First-principles data

According to HSE06 hybrid DFT, Rb$_{6}$OBr$_{4}$ [R$\bar{3}$c] has a calculated bandgap energy of 2.86 eV.

According to RPBE, the (10-11) surface of Ca2Pd5Au12 [R-3m] (remark: on (10−11), next to Pd) has a dissociative adsorption barrier of gas-phase H$_{2}$ (RPBE) of 0.194 eV, a ΔE‡(H$_{2}$* dissociation, RPBE) of 0.39 eV and a RPBE energy of the H$_{2}$ dissociation transition state relative to the gas-phase molecule and clean surface of 0.19 eV.

At the r2SCAN meta-GGA level, a neutral S monovacancy (V$_{\mathrm{S}}$) in Zn$_{2}$GeS$_{4}$ [I$\bar{4}$] shows a ΔM$_{tot}$ per vacancy of 0.00 μ_B.

At the the study of a defect (r²SCAN, against HSE06's band edges) level, a substitutional Ni impurity at the Ge site (Ni$_{\mathrm{Ge}}$) in Ge$_{3}$N$_{4}$ (germanium nitride) [P31c] shows a formation energy of the defect with the Fermi level at mid-gap, under growth conditions that favour it of 3.43 eV.

At the r²SCAN+rVV10 level, the (10-2) surface of TiSeBr [P21/m] shows a surface energy σ of 0.35 J/m^2.

According to the study of doping limits (r²SCAN, against HSE06's band edges), chalcopyrite magnesium silicon phosphide has a p-type Fermi-level pinning energy above the valence-band maximum of 0.29 eV, a depth of the n-type pinning level below the bottom of the conduction band of -0.44 eV and a lower of the n-type and p-type doping limits of -0.44 eV.

According to r2SCAN meta-GGA, Ca$_{6}$Cu$_{2}$Sn$_{7}$ [C2/m] has a rigidity modulus of 31 GPa and an E of 76 GPa.

At the r2SCAN meta-GGA level, the Tl$_{2}$HfO$_{3}$ (100) surface [P2$_{1}$/m] shows an energy of adsorption of H$_{2}$O at a metal or metalloid ion site of -0.54 eV, an energy of adsorption of NH$_{3}$ at a metal or metalloid ion site of -0.34 eV and an adsorption energy difference (H$_{2}$O minus NH$_{3}$) at a metal or metalloid cation site of -0.20 eV.

At the DFT (PBEsol) level, LiBa3Mg [Cmcm] shows a mass per unit volume of 3.36 g cm⁻³, an E$_{hull}$ (compound itself excluded from the hull) of 32 meV per atom and a density of states at the Fermi level of 1.54 per eV per atom.

According to DFT (PBEsol), Zr$_{2}$Al$_{3}$C$_{4}$ [P6$_{3}$/mmc] has an atomic volume of 11.8 A^3/atom.

At the r2SCAN meta-GGA level, Sr3SiO5 [I4/mcm] shows a crystal elongation from the Wulff construction of 1.07, a flatness of the minimum-surface-energy crystal shape of 1, an area fraction of the dominant facet family in the Wulff shape of 40 %, an average surface energy γ$_{avg}$ of the Wulff particle of 1.06 J/m^2, an energy of formation for a particle 5 nanometres in size of -3.098 eV per atom and a sphericity of the equilibrium crystal shape of 0.94.

According to r2SCAN meta-GGA, LaSbO4 [P21/c] has an optical dielectric constant calculated with r2SCAN of 3.79.

At the r2SCAN meta-GGA level, the (110) surface of CaAu2Si [P21/c] shows a surface energy σ of 0.85 J/m^2.

At the r2SCAN meta-GGA level, Pd2DySi2 [#139] (remark: 4f moments left out) shows a magnetic moment per atom of 0.00 Bohr magnetons per atom.

According to the study of adsorption in HSE06 (starting from r²SCAN's structures), the Ti$_{16}$C$_{5}$N$_{3}$ (201) surface [Cm] (remark: on one of two sides that nearly tie) has a DFT-HSE06 adsorption energy of atomic hydrogen of -1.49 eV.

At the r2SCAN meta-GGA level, the Sc$_{4}$AgAlSi$_{4}$ (130) surface [P4/m] shows an electron work function of 3.90 eV.

At the r2SCAN meta-GGA level, Fe2Zn5 [C2/m] shows a ΔE$_{f}$ of 0.03 eV per atom.

At the r2SCAN meta-GGA level, Li$_{2}$Y$_{2}$Zn$_{15}$ [R$\bar{3}$m] shows a magnetic moment per atom of 0.00 Bohr magnetons per atom.

According to r2SCAN meta-GGA, hexagonal pentatitanium trisilicide has a ΔE$_{f}$ of -0.80 eV per atom. In the lab, Ti5Si3 (P63/mcm) shows a formation enthalpy of -624 kJ/mol, or -0.809 eV/atom (mass spectrometry).

At the r²SCAN+rVV10 level, PbMg$_{8}$Zn$_{3}$Te$_{12}$ [P1] shows a mass per unit volume of 4.47 g cm⁻³, an E$_{hull}$ (compound itself excluded from the hull) of 51 meV per atom and a cohesive energy (E$_{coh}$) of 3.01 eV per atom.

According to HSE06 hybrid DFT, KGdMo$_{2}$O$_{8}$ (potassium gadolinium molybdate) [P$\bar{1}$] has a calculated E$_{g}$ (direct) of 4.92 eV.

At the r2SCAN meta-GGA level, SrLaAl$_{3}$O$_{7}$ [Cmm2] shows an atomic volume of 13.6 A^3/atom.

According to r²SCAN+rVV10, KCuTe [P6$_{3}$/mmc] has a ΔE$_{f}$ of -0.69 eV per atom.

According to r²SCAN+U, orthorhombic neodymium orthoferrite has an atomic volume of 11.9 A^3/atom. When NdFeO3 (Pnma) is measured, the volume is 11.82 Å³/atom (293 K, diffraction).

According to r2SCAN meta-GGA, HfAg [P4/nmm] has a ΔE$_{f}$ of -0.12 eV per atom.

According to the study of doping limits (r²SCAN, against HSE06's band edges), CdInSbTe [Pmn2$_{1}$] has a p-type Fermi-level pinning energy above the valence-band maximum of 0.00 eV.

At the DFT-LDA level, MgAg [Pm-3m] shows an atomic volume of 16.9 A^3/atom. When it is measured, the volume is 16.85 Å³/atom (diffraction).

At the r²SCAN+rVV10 level, Hg$_{8}$Cd$_{7}$CrTe$_{8}$S$_{8}$ [P1] shows a ΔE$_{f}$ of -0.36 eV per atom.

At the r2SCAN meta-GGA level, Mg$_{6}$GeO$_{8}$ [Fm$\bar{3}$m] shows a rigidity modulus of 113 GPa and an E of 272 GPa.

At the r²SCAN+U level, Gd$_{2}$FeSbO$_{7}$ [Imma] shows a mass per unit volume of 7.30 g cm⁻³ and an E$_{hull}$ (compound itself excluded from the hull) of -7 meV per atom.

According to r2SCAN meta-GGA, the (010) surface of NbCoRu [Imma] has a surface energy σ of 2.66 J/m^2.

According to r²SCAN+rVV10, Pr$_{5}$AgSn$_{3}$ [P6$_{3}$/mcm] has an atomic volume of 30.0 A^3/atom.